{"compound": "monoclinic Cs2GeTeSe2", "space_group": "#12", "method": "r2SCAN+rVV10", "volume [Å³ per atom]": 39.1}
{"compound": "monoclinic ZnRuMo8", "space_group": "#12", "method": "r²SCAN", "volume [Å³ per atom]": 15.3}
{"compound": "monoclinic Sc3ON2", "space_group": "#12", "method": "r²SCAN", "volume [Å³ per atom]": 11.2}
{"compound": "tetragonal Gd3Si6N11", "space_group": "#100", "method": "r²SCAN", "volume [Å³ per atom]": 12.0}
{"compound": "orthorhombic CuBa2O3", "space_group": "#71", "method": "r2SCAN+rVV10", "volume [Å³ per atom]": 16.8}
{"compound": "tetragonal Ga3Ni2", "space_group": "#116", "method": "r²SCAN", "volume [Å³ per atom]": 13.8, "measured": "Ga3Ni2 (P-3m1): volume = 13.89 Å³/atom (diffraction)"}
{"compound": "trigonal Co2YSi3", "space_group": "#164", "method": "r²SCAN", "volume [Å³ per atom]": 14.4}
{"compound": "hexagonal Nb2Ba4O9", "space_group": "#176", "method": "r²SCAN", "volume [Å³ per atom]": 17.7}